Calculated properties

r²SCAN gives Mn$_3$O$_4$ in Pbam a maximum on-site magnetic moment of 4.02 Bohr magnetons, a μ_0M_s of 0.00 T and an energetic preference for ferromagnetism over the lowest-lying alternative ordering of -61 meV per magnetic atom. Experimentally, Mn3O4 (I41/amd) has an ordered moment of 4.2 μB (give or take 0.1, for Mn²⁺ on the tetrahedral site, the largest, at 10 K, by neutron diffraction, on a powder of the natural mineral). Experimentally, Mn3O4 (body-centred tetragonal, I41/amd) has a saturation magnetisation of 0.274 T (0 K). r2SCAN+U predicts that clinopyroxene LiFeSi$_2$O$_6$ in C2/c has a maximum on-site magnetic moment of 3.99 Bohr magnetons, a μ_0M_s of 0.00 T and an energetic preference for ferromagnetism over the lowest-lying alternative ordering of -7 meV per magnetic atom.